Simulation summary

Hf₂N₄TiZr in Cm by PET-MAD-S 1.6 (machine-learned potential) => E_f -1.94 eV/atom
Si2TiO6 in P-3m1 by SevenNet-0 (machine-learned potential) => E_f -2.07 eV/atom
norsethite BaC₂MgO₆ in R3̄m by PBEsol+D3(BJ) => E_f -2.30 eV/atom [observed: formation enthalpy -2351 kJ/mol (powder, 298.15 K, temperature dependence of the solubility product)]
AlIn₂Sb₃ in I4̄m2 by PBEsol => E_f -0.08 eV/atom
Al₃O₁₂Y₅ in P1̄ by PBE => E_f -3.33 eV/atom
Ge₂SSeSn₂ in P4mm by PBEsol (remark: doubtful: it includes the strain energy of another functional's geometry) => E_f -0.07 eV/atom
Ti2NiAl5 in P2 by PBEsol => E_f -0.24 eV/atom
Ge₉Pb in Imm2 by PBE => E_f 0.07 eV/atom
Cu₂PSe in R3̄m by PBEsol => E_f 0.04 eV/atom
Bi₂PdPtY₂ in R3m by PBE => E_f -0.98 eV/atom
alpha-Ge₃N₄ by LDA (remark: doubtful: it includes the strain energy of another functional's geometry) => E_f -0.33 eV/atom [observed: Ge3N4 (phase not stated): formation enthalpy -61.9 kJ/mol, or -0.0917 eV/atom (298 K)]
Cr₂Ga₆Zr₃ in Pmmn by PBE => E_f -0.41 eV/atom
LiNa₂S₃ in Amm2 by SCAN (remark: doubtful: it includes the strain energy of another functional's geometry) => E_f -1.01 eV/atom
CoFeNiPt in Pmmm by PBEsol => E_f -0.13 eV/atom
Co₂NiPtSi₄ in Pm by PBEsol => E_f -0.65 eV/atom
BiCl₆Rb₂Tl in Fm3̄m by PET-OMAD-S (machine-learned potential) => E_f -1.40 eV/atom